r²SCAN+D3(BJ) run on hexagonal Sb2Te [No. 164], (0001) biaxial strain, ε = +1% finished: lattice constant a = 4.350 Å, lattice constant c = 17.53 Å, density = 6.434 g/cm³, mean distance to the nearest neighbour = 2.992 Å, shortest distance from Te to its first shell of neighbours = 3.014 Å, longest distance from Te to its first shell of neighbours = 3.173 Å [expt.: unstrained Sb2Te (P-3m1): a = 4.272, c = 17.633 Å]
OFR2 run on SrAuZn2Ga [No. 44] finished: energy of formation = -0.44 eV per atom